DFT results

Calculations on TiHfSi<sub>2</sub>O<sub>8</sub> (C222, #21) (-2.25% strain along [010], no Poisson relaxation) with r2SCAN yield a computed band-gap energy of 2.83 eV.
Calculations on InPt<sub>2</sub>Zn (Pmm2, #25) with HSE06 yield a computed band-gap energy of 0.00 eV.
Calculations on CsKGe2F6 (Pm) with PBE0-1/3+SOC yield a computed band-gap energy of 6.28 eV.
Calculations on Si<sub>3</sub>Ge<sub>2</sub>Sn (I-4m2, #119) (pressurized to 1 GPa) with HSE12s yield a computed band-gap energy of 0.66 eV.
Calculations on GeV<sub>2</sub>C<sub>2</sub>Sn (P3m1, #156) (lattice fixed to that of GeSi<sub>2</sub>C<sub>2</sub>Sn) with HSE06 yield a computed band-gap energy of 0.00 eV.
With HSE06, we obtain for Rb<sub>2</sub>Cs<sub>2</sub>OAt<sub>2</sub> (I4/mmm, #139) a computed band-gap energy of 2.02 eV.
Calculations on PbHgS<sub>2</sub> (P-4m2, #115) (pressurized to 1 GPa) with PBE0+SOC yield a computed band-gap energy of 1.76 eV.
With HSE12, we obtain for AlRhPt<sub>2</sub> (P4/mmm, #123) a computed band-gap energy of 0.00 eV.
With HISS, we obtain for Mo<sub>2</sub>W<sub>3</sub>Nb<sub>4</sub> (P-3m1, #164) a computed band-gap energy of 0.00 eV.
With DD-r2SCANH, we obtain for Cd<sub>2</sub>MgSe<sub>3</sub> (Cc, #9) a computed band-gap energy of 2.75 eV.
With HSE03, we obtain for Mo<sub>5</sub>Ti (P2/m, #10) a computed band-gap energy of 0.00 eV.
Calculations on zinc-blende cadmium(II) telluride (F-43m, #216) with evGW0@r2SCAN yield a computed band-gap energy of 1.64 eV. As measured, CdTe (F-43m) has a band gap of 1.45 eV (bulk).
With M06-SX, we obtain for monoclinic copper germanium sulphide (Cc, #9) (under biaxial strain of +0.5% in the (010) plane) a computed band-gap energy of 1.52 eV. Experiment gives unstrained Cu2GeS3 (Cc) a band gap of 1.59 eV (exciton photoluminescence).
With HSE06+D3(BJ), we obtain for NbTaCSe<sub>2</sub> (C2/m, #12) a computed band-gap energy of 0.00 eV.
Calculations on Al<sub>2</sub>PAsO<sub>8</sub> (Cmmm, #65) (sheared by +2.4% between the [001] and [100] axes) with r2SCAN yield a computed band-gap energy of 2.69 eV.
Calculations on MgBaO<sub>2</sub> (P3<sub>1</sub>21, #152) with mBEEF yield a computed band-gap energy of 4.16 eV.
Calculations on Tl<sub>3</sub>La<sub>3</sub>S<sub>3</sub>TeSe<sub>2</sub> (Cm, #8) with HSE06 yield a computed band-gap energy of 2.40 eV.
With HSE06+D3(BJ), we obtain for diphosphorus trisulfide (Pnma, #62) a computed band-gap energy of 1.37 eV.
With B1WC, we obtain for Bi6WO12 (R-3) a computed band-gap energy of 3.43 eV.
With HSE06, we obtain for RhNiMg<sub>4</sub> (Cmmm, #65) a computed band-gap energy of 0.00 eV.
Calculations on Heusler AlCo<sub>2</sub>Nb (under biaxial strain of +1.6% in the (001) plane) with PBEsol+DMFT yield a computed band-gap energy of 0.00 eV.
With r2SCANh, we obtain for Al<sub>5</sub>As<sub>2</sub>Sb<sub>3</sub> (I-4m2, #119) (under biaxial strain of -1% in the (001) plane) a computed band-gap energy of 1.58 eV.
Calculations on GaAl3As3Sb (Cm) (-1% biaxial strain in the (100) plane) with HSE06 yield a computed band-gap energy of 1.44 eV.
Calculations on Pt<sub>4</sub>CrV (Pmmm, #47) (-1.5% [010] uniaxial strain) with HSE06 yield a computed band-gap energy of 0.00 eV.
Calculations on AuScSi (F-43m, #216) with HSE06 yield a computed band-gap energy of 0.63 eV.
With LDA, we obtain for Ir3Li (P4/mmm) a computed band-gap energy of 0.00 eV.
Calculations on pyrite-type nickel diphosphide with PBEsol+DMFT yield a computed band-gap energy of 0.00 eV. As measured, NiP2 (C2/c) has a band gap of 0.73 eV (optical absorption edge at room temperature).
With MS1, we obtain for SnTiHfO<sub>6</sub> (P312, #149) a computed band-gap energy of 2.55 eV.
Calculations on AgNi<sub>2</sub>Ru (R-3m, #166) with HSE06 yield a computed band-gap energy of 0.00 eV.
With HSE06, we obtain for SnK<sub>4</sub>GeSe<sub>2</sub>Te<sub>2</sub> (Pm, #6) a computed band-gap energy of 1.33 eV.
Calculations on famatinite Cu<sub>3</sub>SbS<sub>4</sub> ((100)-plane biaxial strain: +2.4%, cell clamped out of plane) with HSE06 (remark: doubtful) yield a computed band-gap energy of 0.74 eV. Measurements on unstrained Cu3SbS4 (famatinite, I-42m) find a band gap of 0.74 eV (298 K).
Calculations on Ga<sub>7</sub>NP<sub>6</sub> (R3m, #160) with PBE0-1/3 yield a computed band-gap energy of 1.51 eV.